DFT results

MACE-MPA-0 (machine-learned potential) gives sodium manganese(III) oxide [P1̄] a mean atomic volume of 11.5 Å3/atom. In experiments on NaMnO2 (C2/m), the volume is 10.70 Å³/atom (diffraction).
PBE predicts that Al8P2As3Sb3 [P3m1] (+1.2% uniaxial strain along [0001]) has a theoretical band gap E_g of 0.18 eV.